compound	space group	method	result	expt.
orthorhombic Mn1 Pt1 Zn4	Cmmm	r²SCAN	g(EF) 0.28 per eV per atom	-
monoclinic F4 I1 Rb1	C2/c	r²SCAN shifted to the HSE06 gap	absorption threshold for vertical transitions at α = 1 μm⁻¹ 4.85 eV; calculated optical absorption onset relative to Eg 0.21 eV; absorption threshold for vertical transitions at α = 10 μm⁻¹ 6.55 eV; 589 nm absorption coefficient due to k-conserving transitions 0.00 per μm; photovoltaic efficiency limit of a 0.5 μm film from direct optical transitions 0.0 %	-
tetragonal Co1 Mg30 O32 Sn1	P4/mmm	r²SCAN+U	separation of the two highest valence bands in the VBM spin channel 0.06 eV	-
orthorhombic Nb3 Ta2 W1	Cmmm	r²SCAN	interband part of Im ε(ω) at a photon energy of 3 eV 20; interband part of Im ε(ω) at a photon energy of 5 eV 23	-
tetragonal Al1 Ni12 Zn3	P4/mmm	r²SCAN	formation energy from the elements -0.18 eV per atom	-
tetragonal Mg1 Zn3 Zr2	P4/mmm	r²SCAN	site-projected magnetic moment of Zr 0.26 Bohr magnetons	-
rhombohedral Ag3 Se8 Sn1 Y3	R-3m	r²SCAN+rVV10	average volume per atom 25.0 Å^3/atom	-
V2Se3	P-1	r²SCAN	net magnetic moment μ 0.80 μ_B/atom	-
tetragonal Ba1 Ca2 Pd1 Sr1	P4/mmm	r²SCAN	principal component of the electric field gradient at the barium site -7.97 ×10²¹ V/m²; (Vxx − Vyy)/Vzz at the Ba site 0.00; Ba NQCC (absolute value) 45.5 MHz; highest Ba NQR frequency 22.7 MHz; principal component of the electric field gradient at the strontium site -0.95 ×10²¹ V/m²; (Vxx − Vyy)/Vzz at the Sr site 0.00	-
monoclinic Cr1 O1 Te2 Y1	C2/m	r²SCAN	(ρλ)_max (worst transport axis) 90.0 ×10⁻¹⁶ Ω m²; degree of transport spin polarisation 60 %	-
triclinic C16H18Cl2N2Pd	P-1	r²SCAN+rVV10	carbon 2p occupation number per atom 2.9; centre of gravity of the occupied C 2p states with respect to the top of the valence band -4.79 eV; chlorine 3p occupation number per atom 5.5; centre of gravity of the occupied Cl 3p states with respect to the top of the valence band -1.49 eV	-
triclinic C2 Li1 Mn1 O6	P-1	r²SCAN+U shifted to the HSE06 gap	absorption threshold for vertical transitions at α = 1 μm⁻¹ 3.05 eV; calculated optical absorption onset relative to Eg 0.07 eV; absorption threshold for vertical transitions at α = 10 μm⁻¹ 3.77 eV; 589 nm absorption coefficient due to k-conserving transitions 0.00 per μm; photovoltaic efficiency limit of a 0.5 μm film from direct optical transitions 2.1 %	-
FeNb3(PO4)6	R3	r²SCAN+U	Pugh ratio (K/G) 1.62; longitudinal speed of sound 6.27 km/s; transverse speed of sound 3.65 km/s; average sound velocity 4.05 km/s; ΘD 499 K; κph,min 1.3 W/mK	-
monoclinic Cl5 Co1 Hg1 Tl1	C2/c	r²SCAN+U+rVV10	electron effective mass m* 2.00 m_0	-
YScTeS	R3m	r²SCAN	N(EF) with SOC 0.12 per eV per atom	-
CH3NdO7S	P41	r²SCAN+rVV10	mean Bader effective charge QB of Nd 2.39 e; mean Bader effective charge QB of H 0.46 e; mean Bader effective charge QB of C 1.69 e; mean Bader effective charge QB of S 4.12 e; mean Bader effective charge QB of O -1.37 e	-
CrGeOS	Imm2	r²SCAN+rVV10	average QTAIM atomic volume of Cr 10.4 Å^3; average QTAIM atomic volume of Ge 20.5 Å^3; average QTAIM atomic volume of O 13.9 Å^3; average QTAIM atomic volume of S 22.6 Å^3	-
trigonal Ag2 Rb1 S4 Sb1	P3_221	r²SCAN+rVV10	elastic constant C11 56.7 GPa; elastic constant C12 30.5 GPa; elastic constant C13 27.3 GPa; elastic constant C33 54.1 GPa; elastic constant C44 15.3 GPa; elastic constant C14 -0.6 GPa	-
monoclinic Ag1 Ga3 Y3	C2/m	r²SCAN	absorption cross section per particle volume (C_abs/V) for a small sphere immersed in water, 400 to 700 nm 22 μm²/μm³; absorption cross section per particle volume (C_abs/V) for a small sphere immersed in water, 700 to 1350 nm 6.5 μm²/μm³	-
orthorhombic Ca3 Ge1 Te4	Pmn2_1	r²SCAN+rVV10	bandgap pressure coefficient αP -59.8 meV/GPa; calculated V(dE_g/dV) 2.30 eV; calculated hydrostatic deformation potential of the lowest direct gap (dE/d ln V) 2.30 eV; inverse volume compressibility 38.5 GPa	-
rhombohedral Ag1 Ba2 Ga1	R3m	r²SCAN+rVV10	(ρλ)_max (worst transport axis) 47.6 ×10⁻¹⁶ Ω m²; degree of transport spin polarisation 25 %	-
hexagonal B1 Co1 Nb1	P-62m	r²SCAN	bulk modulus 264 GPa	-
hexagonal BaFe2O4 (barium monoferrite)	P6_322	r²SCAN+U	average volume per atom 16.3 Å^3/atom	BaFe2O4 (Cmc21): volume = 15.47 Å³/atom (diffraction)
Cs2Y2NpS6	C2/m	r²SCAN+rVV10	electron effective mass m* 6.20 m_0	-